DFT results

iron pyrite (FeS₂), at 10 GPa by DFT-PBEsol (remark: without LO-TO splitting) => highest-frequency Γ mode without LO–TO splitting 476 1/cm; vs experiment: FeS2 (pyrite, cubic, Pa-3) at ambient pressure: highest zone-centre phonon = 430 cm⁻¹ (single crystal, 300 K, micro-Raman)
Cd₂AgSc (space group Fm3̄m, #225), +0.8% (111) biaxial strain by DFT-PBEsol (remark: without LO-TO splitting) => highest-frequency Γ mode without LO–TO splitting 213 1/cm
C40 chromium disilicide, uniaxially strained by +1.5% along [112̄0] by hybrid DFT (HSE06) (remark: without LO-TO splitting) => highest-frequency Γ mode without LO–TO splitting 510 1/cm; vs experiment: unstrained CrSi2 (P6422): highest zone-centre phonon = 456 cm⁻¹ (single crystal, 295 K, circularly polarised Raman)
Al₂Co₄NbTi (space group Pmm2, #25) by DFT-PBEsol (remark: without LO-TO splitting) => highest-frequency Γ mode without LO–TO splitting 417 1/cm
Ga₂In₃P₃As₂ (space group Imm2, #44), +1% (001) biaxial strain by DFT (r2SCAN) (remark: without LO-TO splitting) => highest-frequency Γ mode without LO–TO splitting 339 1/cm
SICl (space group P1), on the lattice of SeICl by r2SCAN+D3(BJ) (remark: without LO-TO splitting) => highest-frequency Γ mode without LO–TO splitting 471 1/cm
Sn₂CuAu₂Ni (space group Immm, #71), uniaxially strained by +2.25% along [001] by DFT-PBEsol (remark: without LO-TO splitting) => highest-frequency Γ mode without LO–TO splitting 188 1/cm
BaPb3O4 (space group I4mm), +1.5% uniaxial strain along [100], other dimensions held by DFT-PBEsol (remark: without LO-TO splitting) => highest-frequency Γ mode without LO–TO splitting 444 1/cm
ZnNaCs₂F₆ (space group Fm3̄m, #225), at 4 GPa by SevenNet-l3i5 (machine-learned potential) (remark: without LO-TO splitting) => highest-frequency Γ mode without LO–TO splitting 389 1/cm
ZrSe2Cl2 (space group P-1) by rVV10 (remark: without LO-TO splitting) => highest-frequency Γ mode without LO–TO splitting 303 1/cm
HfLu₂O₅ (space group C2/c, #15) by DFT-PBEsol (remark: without LO-TO splitting) => highest-frequency Γ mode without LO–TO splitting 709 1/cm
Ti₆O (space group P3̄1m, #162), -2% (112̄0) biaxial strain by SevenNet-l3i5 (machine-learned potential) (remark: without LO-TO splitting) => highest-frequency Γ mode without LO–TO splitting 435 1/cm
Al3P2As (space group Imm2), at 1 GPa by DFT-PBEsol (remark: without LO-TO splitting) => highest-frequency Γ mode without LO–TO splitting 438 1/cm
tetragonal PWO by PET-OMat-S (machine-learned potential) (remark: without LO-TO splitting) => highest-frequency Γ mode without LO–TO splitting 852 1/cm; vs experiment: highest zone-centre phonon = 905 cm⁻¹ (scheelite, single crystal, Raman, Ag mode)
AlCu (space group P4/mmm, #123) by DFT (LDA) (remark: without LO-TO splitting) => highest-frequency Γ mode without LO–TO splitting 266 1/cm
PtNiF₆ (space group R3̄, #148) by DFT-PBEsol (remark: without LO-TO splitting) => highest-frequency Γ mode without LO–TO splitting 556 1/cm